At the r²SCAN+U level, Mn2TiO6 (manganese titanium oxide) (space group P42/mnm) shows a magnetic moment of 0.00 μB/atom.

At the DFT (r2SCAN) level, the Ti-Ni compound TiNi3 (space group R-3m) shows a shear modulus of 102 GPa and a Young's modulus of 264 GPa.

Experimentally, RuSe2 (Pa-3) has a volume of 17.42 Å³/atom (diffraction). At the r²SCAN+rVV10 level, RuSe2 (space group Pnnm) shows a volume of 18.2 Å³/atom.

Experiment gives Ca2Fe2O5 (Pnma) a formation enthalpy of -2124.2 kJ/mol (298 K). At the r²SCAN+U level, Ca2Fe2O5 (space group P-3m1) shows a formation energy of -2.38 eV/atom.

At the DFT (r2SCAN) level, a (110)-oriented surface of chalcopyrite CdSiAs2 shows an ionization potential of 5.43 eV.

At the hybrid DFT (HSE06) level, InBH4 (space group Cmcm) shows a computed band gap of 3.15 eV.

At the r²SCAN+U level, Ba2BiCoO5 (space group Ima2) shows a density of 6.83 g/cm³ and an energy above competing phases of 22 meV/atom.

At the DFT (r2SCAN) level, Y3Ni6N (space group Pm) (remark: the magnetic order is undecided) shows a magnetic moment of 0.13 μB/atom.

According to r²SCAN+rVV10, RhTaMoO7 (rhodium tantalum molybdenum oxide) (space group P-1) has a magnetic moment of 0.00 μB/atom.

According to hybrid DFT (HSE06), Ca4Y4Mn2Fe3Zr3O24 (space group Cc) has a computed least direct gap of 2.40 eV.

At the r²SCAN+rVV10 level, Ag2RhSiSe5 (space group P21/m) shows a density of 6.03 g/cm³, an energy above competing phases of 64 meV/atom and a cohesive energy of 3.72 eV/atom.

According to PBEsol+DMFT at 600 K with a fixed double counting, the Fe-Co-Al compound Fe4CoAl5 (space group P4/m) (double counting: fixed, bands: pbesol, kelvin: 600) has a magnetic ions' share of the states at the poorer edge of the gap by DMFT, taken as 0 if there is no gap or a wide band sets it of 0.00 %.